Simulation summary

Measurements on YTaO4 (P2/c) at ambient pressure find a volume of 12.25 Å³/atom (diffraction).
Q: What does DFT-PBEsol give for tetragonal yttrium tantalate in P-4m2, no. 115 (pressurized to 1.5 GPa)?
A: The V/N is 11.2 A^3/atom.

In the lab, MgS (Fm-3m) shows a volume of 17.61 Å³/atom (diffraction).
Task: estimate the DFT-PBE result for wurtzite MgS in P63mc.
Answer: V/N 23.1 A^3/atom

Task: estimate the DFT (LDA) result for tetragonal PbCaSn2O6 in P4/mmm, no. 123.
Answer: V/N 12.9 A^3/atom

Experimentally, K2TeBr6 (Fm-3m) at ambient pressure has a volume of 34.47 Å³/atom (diffraction).
Task: estimate the DFT-PBE result for K2TeBr6 in Fm-3m (at 2 GPa).
Answer: V/N 32.6 A^3/atom

As measured, unstrained SnS (Pnma) has a volume of 24.19 Å³/atom (diffraction).
Task: estimate the rev-vdW-DF2 result for beta-tin monosulfide in Cmcm, no. 63 (+0.8% uniaxial deformation along [001]).
Answer: V/N 24.2 A^3/atom

Task: estimate the DFT (LDA) result for SnPtS4 in P3m1 (-0.8% biaxial strain in the (0001) plane).
Answer: V/N 19.7 A^3/atom

Task: estimate the PET-OMAD-S+D3(BJ) (machine-learned potential) result for monoclinic GeSi2N4 in P21/m, no. 11 (-0.8% (001) biaxial strain).
Answer: V/N 10.8 A^3/atom

Experiment gives Mn3ZnN (Pm-3m) a volume of 11.88 Å³/atom (diffraction).
Task: estimate the DFT-PBEsol result for cubic Mn3ZnN in Pm-3m, no. 221.
Answer: V/N 10.4 A^3/atom